La6BO6N3 (Cmcm): theory against experiment

Density
- calculated, DFT-r2SCAN: 6.48 g/cm³
- experiment: 6.437 g/cm³ (orthorhombic, calculated from X-ray cell)

Volume
- calculated, DFT-r2SCAN: 15.74 Å³/atom
- experiment: 15.84 Å³/atom (diffraction)